We ran r2SCAN on rock-salt LaN (+3% shear strain between [110] and [001]) and found that its mean distance to the nearest neighbour is 2.650 Å, its shortest distance from N to its first shell of neighbours is 2.650 Å and its longest distance from N to its first shell of neighbours is 2.650 Å.
When SrNi2Ge2 (space group I4/mmm) is calculated with PET-OMat-S (machine-learned potential), the volume is 18 Å³ per atom.
When SnSSe (space group C2) (I212121 order) is calculated with LDA, the theoretical band gap is 1.4 eV. Experimentally, SnSSe (alloy, P-3m1) has a band gap of 1.59 eV (nanostructure, diffuse reflectance).
We ran r2SCAN on BaVS$_{3}$ (space group P6$_{3}$/mmc) (on the lattice of BaZrS3) and found that its net moment is 0.2 μB per atom.
We ran MACE-MPA-0 (machine-learned potential) on SiZr$_{2}$TiO$_{8}$ (space group Pmm2) and found that its volume is 11 Å³ per atom.
We ran GFN1-xTB (tight binding) on 8H-SiC (+0.8% uniaxial strain along [1-100]) and found that its hole mass (harmonic mean over directions) is 0.923 m_e. Measurements on unstrained SiC (phase not stated) find a hole mass of 1 m_e (mean value).
We ran PBE on AuSn$_{3}$ (space group P4/mmm) and found that its volume is 27 Å³ per atom.
We ran PBE on Cu3In2AlO6 (space group C2/m) (+1.5% uniaxial strain along [001]) and found that its mean electron mass is 0.50 electron masses.